Simulation summary

Formula; Symmetry; System; Functional; Remark; Result; expt.
Pt6GeSi2; P-6, no. 174; -; PET-OMat-S (machine-learned potential); -; "elastic constant C44 63.36 GPa; Poisson's ratio (Hill) 0.405; aggregate compressional wave velocity VP 3.938 km/s; shear sound speed (polycrystalline) 1.575 km/s; Debye temperature (elastic) 214.4 K"; -
NiPtFe2; I4/mmm, no. 139; -; PET-OMat-S (machine-learned potential); -; B0 81 GPa; -
ZnSn2O3; C2/m, no. 12; +3% isotropic strain within the (001) plane; r²SCAN; doubtful; ΔE vs. the undeformed cell 12.76 meV/atom; -
NiRuSi2; P4/mmm, no. 123; at a pressure of 1.5 GPa; GGA-PBE; -; lowest optical phonon frequency at Γ (imaginary shown as negative) 129.6 1/cm; -
C14 Os2Y; P63/mmc, no. 194; -4.5% biaxial strain parallel to (0001), zero out-of-plane strain; GGA-PBEsol; -; "density of states N(E) averaged over approximately EF ± 0.4 eV 0.720 states/eV per atom; ΔE vs. the undeformed cell 136.6 meV/atom; average in-plane stress (tensile positive) -31.07 GPa"; -
W3NbS3Se5; Pm, no. 6; +1.2% isotropic strain within the (001) plane; PBE+D3(BJ); -; computed band gap Eg 0.0 eV; -
Cs2O6IBr; Cm; -2% biaxial strain in the (001) plane; GGA-PBEsol; -; "ΔE vs. the undeformed cell 2.061 meV/atom; average in-plane stress (tensile positive) -0.728 GPa"; -
In6NP5; C222, no. 21; -; GGA-PBE; -; "a-axis length 5.812 Å; lattice parameter b 17.34 Å; lattice constant c 5.816 Å; theoretical density 4.861 g/cm^3; mean nearest-neighbour distance 2.434 Å"; -
FeCoB; Cm; +1.6% uniaxial strain along [010], other dimensions held; GGA-PBEsol; -; "mean nearest-neighbour distance 2.104 Å; shortest B nearest-neighbour distance 2.049 Å; largest B–ligand distance in the first coordination shell 2.162 Å"; -
Sn4Pd; Ccce, no. 68; -; PET-MAD-S 1.6 (machine-learned potential); -; V/N 24 Å^3/atom; volume 23.55 Å³/atom (diffraction)
HfRb2Cl6; Fm-3m, no. 225; at the lattice parameters of Cs2HfCl6; GGA-PBEsol; without LO-TO splitting; ω_max(Γ) 330 1/cm; -
NbTiZrN3; I4mm, no. 107; +0.5% isotropic strain within the (001) plane; LDA; -; computed band gap Eg 0.0 eV; -
MgCu2-type Ru2Th; -; -1% isotropic strain within the (001) plane; r²SCAN; -; "ΔE vs. the undeformed cell 0.081 meV/atom; average in-plane stress (tensile positive) -0.233 GPa"; -
PbRbI2Br; P4/mmm, no. 123; -; SCAN; -; electron band mass 0.17 m0; -
ordered In0.75Ga0.25S; -; 2D slab, isotropic in-plane strain of +1%; GGA-PBEsol; doubtful; ionization energy 6.4 eV; -
Cd5Se2Te3; R-3m; -; LDA; -; V/N 24 Å^3/atom; -